First-principles data

At the r2SCAN+rVV10 level, the (110) surface of L10 PdZn (P4/mmm) shows a vacuum work function of 4.50 eV.
At the r²SCAN level, MoSb2Se (P21/c) shows a theoretical density of 6.84 g/cm3, an energy above the convex hull of competing phases of -34 meV per atom, a cohesive energy E_c of 3.63 eV atom⁻¹ and a Fermi-level density of states of 0.22 per eV per atom.
According to r2SCAN+rVV10, orthorhombic Cs2NaGaP2 (Ibam) has a net spin moment of 0.00 μB/atom.
According to r2SCAN+rVV10, orthorhombic Cu2SiSe3 (Imm2) has a K_0 of 76 GPa.
According to PBEsol, a (203)-oriented surface of monoclinic Zr6Ni2N (C2/m) (without spin polarization) has a surface energy σ of 1.96 J m⁻².
According to r2SCAN, against HSE06's band edges, interstitial S in BaTi4O9 (Pmmn) has a defect donor level below the conduction band edge of 1.60 eV, an energy of the defect's acceptor level (E_VBM = 0) of 2.87 eV and an ionisation energy of the defect's deepest level with respect to the closer band edge of 1.84 eV.
According to r²SCAN, orthorhombic Ac3CoO6 (Cmc21) (remark: the magnetic order is undecided) has a highest magnetic moment on any atom of 2.71 Bohr magnetons, a saturation magnetisation μ_0M_s of 0.27 T and an energy by which FM order is favored over the best competing order of 0.0 meV per magnetic atom.
According to r2SCAN+rVV10, the (20-1) surface of Sr2Pd2Sb (C2/c) has a surface energy σ of 0.95 J m⁻².
At the DD-r2SCANH with spin-orbit coupling level, epsilon-Ag2V4O11 (C2/m) shows a calculated energy band gap of 1.98 eV. Measurements on Ag2V4O11 (C2/m) find a band gap of 2.1 eV (nanostructure, UV-vis absorption).
According to r2SCAN, without spin-orbit coupling, at 300 K, monoclinic Bi2Zr4O11 (C2/c) has an electron density-of-states effective mass of 0.83 m0 and a valence-band DOS effective mass of 6.00 m0.
According to r²SCAN, monoclinic Hf2PtCu (P21/m) has a majority-minus-minority spin polarisation of the current of 0.00 %, a minimum plasma frequency over all directions of 2.56 eV, a largest principal value of the plasma frequency tensor of 3.49 eV, an electron mean free path–resistivity product λρ_0 of 19.2 10⁻¹⁶ Ω m², a ρλ along the best axis of 15.8 10⁻¹⁶ Ω m² and a highest ρλ among the transport axes of 23.6 10⁻¹⁶ Ω m².
At the r2SCAN+rVV10 level, the (10-11) surface of CaGa5 (P6/mmm) shows a surface energy σ of 0.59 J m⁻².
At the r²SCAN level, cubic Ca2Pt6B (Fm-3m) (remark: with spin-orbit coupling) shows an energy above the convex hull of competing phases of 41 meV per atom.
According to r²SCAN, monoclinic Sc2WC2 (C2/c) has a volume of 14.0 Å^3/atom.
According to r²SCAN, tetragonal Au7ZnAl2 (I4/mmm) has a volume of 17.7 Å^3/atom.
According to r2SCAN+DMFT at 600 K with a fixed double counting, paramagnetic, orthorhombic MnCoAs (Pnma) (double counting: fixed, kelvin: 600) has a charge gap of the paramagnetic DMFT solution of 0.0 eV, a DMFT long-time local moment along one axis in the paramagnetic state, maximum over sites of 3.29 Bohr magnetons and a max. local √⟨m_z²⟩ (DMFT) of 3.51 Bohr magnetons.